Ni (nickel) in P6/mmm, no. 191 by DFT (PBE) → magnetic moment per atom 0.61 μB per atom; vs measured: Ni (fcc, Fm-3m): saturation moment per atom = 0.615 μB (0 K)
Bi2FeAlO6 in R-3, no. 148, -2% biaxial strain in the (0001) plane by LDA+U → magnetic moment per atom 0.50 μB per atom
Na3FeO4 (sodium ferrate(V)) in Pmn2_1, no. 31, +1.6% biaxial strain in the (001) plane, other dimensions held by LDA+U → magnetic moment per atom 0.38 μB per atom
CoAgCuAl in I-4m2, +1% biaxial strain in the (001) plane by DFT (PBE) → magnetic moment per atom 0.00 μB per atom
WVSe4, nanosheet by DFT (PBE) → magnetic moment per atom 0.13 μB per atom
HfNbTi2O8 in Cmm2, no. 35 by DFT (PBEsol) → magnetic moment per atom 0.07 μB per atom
LaMnSi2 in Cmcm, no. 63, -3% biaxial strain in the (100) plane, other dimensions held by SCAN → magnetic moment per atom 0.49 μB per atom; vs measured: LaMnSi2 (Cmcm): net moment = 0.45 μB/atom (extrapolated to infinite field, at 4.2 K, by magnetic measurements, on a polycrystal)
MnFe2PdNi12 in R-3m by DFT (r2SCAN) → magnetic moment per atom 1.17 μB per atom
NdGa in Cmcm, no. 63, -1% biaxial strain in the (010) plane by DFT (PBE) → magnetic moment per atom 1.86 μB per atom
EuSrO2 in Pm, no. 6 by hybrid DFT (HSE06) → magnetic moment per atom 1.75 μB per atom
FePtNi2 in Pmma, no. 51, +1.2% uniaxial strain along [100] by DFT (PBEsol) → magnetic moment per atom 1.18 μB per atom
LiFeS2O8 in C2/m, no. 12, +1.5% biaxial strain in the (100) plane by mBJ → magnetic moment per atom 0.42 μB per atom